Calculated properties

| crystal | space group | theory | result | expt. |
|---|---|---|---|---|
| Hf6Nb2C7 | Fm-3m | r2SCAN | formation enthalpy -0.91 eV per atom | - |
| Ti2CS | P63/mmc | r2SCAN | volume 12.5 Å^3/atom | volume = 12.49 Å³/atom (diffraction) |
| orthorhombic BaSi4O9 | Ama2, orthorhombic | r2SCAN | formation enthalpy -3.09 eV per atom | - |
| tetragonal CsIr2Si2 | I4/mmm, tetragonal | r2SCAN+rVV10 | magnetization M 0.00 μB per atom | - |
| tetragonal Ta2ReAu2(001) slab | I4/mmm, tetragonal | r2SCAN+rVV10 | workfunction 5.27 eV | - |
| triclinic ZnGa2TeSe3 | P1, triclinic | the study of doping limits (r2SCAN+rVV10, against HSE06's band edges) | E_F − E_V at the p-type doping limit 0.57 eV; CBM energy minus n-type Fermi-level pinning energy 0.62 eV; lesser of the p-type doping limit above E_V and the n-type doping limit below E_C 0.57 eV | - |
| trigonal Ti4Co7Ge(0001) slab | P-3m1, trigonal | r2SCAN | surface formation energy 2.11 J m⁻² | - |
| hexagonal Sr3SbBO3 | P63/mmc, hexagonal | r2SCAN | formation enthalpy -2.59 eV per atom | - |
| KCuHfS3 | Cmcm | DD-RSH-CAM with spin-orbit coupling | calculated bandgap energy 2.08 eV | band gap = 1.7 eV (powder, diffuse reflectance) |
| tetragonal Tl2Mg15Be15S32 | P-4, tetragonal | r2SCANh | calculated bandgap energy 1.25 eV | - |
| cubic Ba4Nb6O19 | I23, cubic | HSE06 | magnetization M 0.00 μB per atom | - |
| monoclinic Ba2Be2ZrO6(001) slab | C2/m, monoclinic | the study of adsorption in HSE06+D4 (starting from r2SCAN's structures) | HSE06-D4 E_ad of F 1.20 eV | - |
| Sr2ZrGeO6 | Ima2 | HSE06 | calculated E_g^dir 4.69 eV; calculated E_gap with SO coupling 4.53 eV | - |
| monoclinic Ca8HgGe15O40 | Cm, monoclinic | HSEsol | calculated bandgap energy 2.91 eV | - |
| tetragonal Cs5Nb14O20(001) slab | I4/mmm, tetragonal | PBEsol | workfunction 2.25 eV | - |
| orthorhombic Sc3CuZn2N | Imma, orthorhombic | r2SCAN | bulk modulus 114 GPa | - |